marcasite-type RuSb2 (space group Pnnm) | PBE (remark: without LO-TO splitting) | highest Γ-point phonon frequency 232 cm-1
GeHf3N8Si2 (space group Pm) | PET-MAD-S 1.6 (machine-learned potential) (remark: without LO-TO splitting) | highest Γ-point phonon frequency 981 cm-1
ordered PbS0.5Se0.5 (space group P4/nmm) | r2SCAN+rVV10 (remark: without LO-TO splitting) | highest Γ-point phonon frequency 185 cm-1
ordered HgS0.6Se0.4 (space group R3m) | PET-MAD-S 1.6 (machine-learned potential) (remark: without LO-TO splitting) | highest Γ-point phonon frequency 263 cm-1
rock-salt CsBr (space group Fm-3m) | PBEsol (remark: without LO-TO splitting) | highest Γ-point phonon frequency 72 cm-1; vs observed: CsBr (Pm-3m): highest zone-centre phonon 76.39 cm⁻¹ (measured phonon dispersion)
F3PY2 (space group Cmmm), pressurized to 2 GPa | r2SCAN (remark: without LO-TO splitting) | highest Γ-point phonon frequency 541 cm-1
Cd3Y (space group Fm-3m) | PET-OMat-S (machine-learned potential) (remark: without LO-TO splitting) | highest Γ-point phonon frequency 147 cm-1
beta-Lu2O7Si2, +2.4% strain along [100], no Poisson relaxation | PBEsol (remark: without LO-TO splitting) | highest Γ-point phonon frequency 1038 cm-1
wurtzite InSb, biaxially strained by +0.5% in the (11-20) plane | MACE-MPA-0 (machine-learned potential) (remark: without LO-TO splitting) | highest Γ-point phonon frequency 171 cm-1; vs observed: unstrained InSb (zinc blende, F-43m): highest zone-centre phonon 180 cm⁻¹ (Raman spectroscopy)
BiInSe3, sheet, +1.6% biaxial strain in its plane | PBE+D4 (remark: without LO-TO splitting) | highest Γ-point phonon frequency 187 cm-1
soda niter (NNaO3), pressurized to 4 GPa | PET-OMat-S (machine-learned potential) (remark: without LO-TO splitting) | highest Γ-point phonon frequency 1403 cm-1; vs observed: NNaO3 (R-3c): highest zone-centre phonon 1384 cm⁻¹ (powder, film, micro-Raman)
HfMoN3Ti (space group P3m1) | PET-OMat-S (machine-learned potential) (remark: without LO-TO splitting) | highest Γ-point phonon frequency 524 cm-1